Computed values

According to HSE06@PBE, the (001) surface of NaCl-type strontia (slab thickness = 12.8 Å) has a calculated bandgap of 3.84 eV. Experiment gives bulk SrO (Fm-3m) a band gap of 5.7 eV. According to PBE+D3(BJ), the (11-20) surface of InBP2 (R3m) (slab thickness = 7.3 Å) has a calculated bandgap of 0.57 eV.